DFT results

hybrid DFT (HSE06) run on molybdic anhydride-II finished: calculated direct band gap = 4.23 eV, calculated E_gap with SO coupling = 3.29 eV [experiment: MoO3 (orthorhombic alpha-MoO3, Pnma): smallest direct gap = 3.2 eV (nanostructure, diffuse reflectance spectroscopy); MoO3 (α): band gap = 3.0 eV (approximate, reported values vary from 2.7 to 3.2 eV)]
hybrid DFT (HSE06) run on Ca3Sc2Ti3O12 (Ia-3d) finished: calculated direct band gap = 5.76 eV
hybrid DFT (HSE06) run on AlSiTe3 (P-31m) finished: calculated direct band gap = 1.86 eV, calculated E_gap with SO coupling = 1.46 eV
hybrid DFT (HSE06) run on Sr4SiTeSe (Cc) finished: calculated direct band gap = 1.52 eV